At the rVV10 level, SrCrO4 [P21/c] shows a computed VBM–CBM gap of 2.6 eV. Experiment gives SrCrO4 (P21/c) a band gap of 2.44 eV.
At the r2SCAN with its own U and V level, MnPSe₃ [R3̄] (after r2SCAN+rVV10 structural relaxation) shows a computed VBM–CBM gap of 2.2 eV. In the lab, MnPSe3 (R-3) shows a band gap of 2.29 eV (295 K, optical transmission).
According to revPBE, rock-salt MnS has a computed VBM–CBM gap of 1.0 eV.
According to r2SCANh, Cs2In2(Te4O10)(TeO3)2 [P-1] has a computed VBM–CBM gap of 4.3 eV.
At the HISS level, α-LiFePO₄ (DFT+U geometry obtained with the r2SCAN functional) shows a computed VBM–CBM gap of 5.7 eV.
According to DFT (r2SCAN), ScSI [Pmmn] has a computed VBM–CBM gap of 2.1 eV.
At the vdW-DF-cx level, tetragonal scheelite BiVO₄ shows a computed VBM–CBM gap of 2.1 eV.
At the BEEF-vdW level, beta-AgI [P6₃mc] shows a computed VBM–CBM gap of 1.5 eV. Experimentally, it has a band gap of 2.8 eV.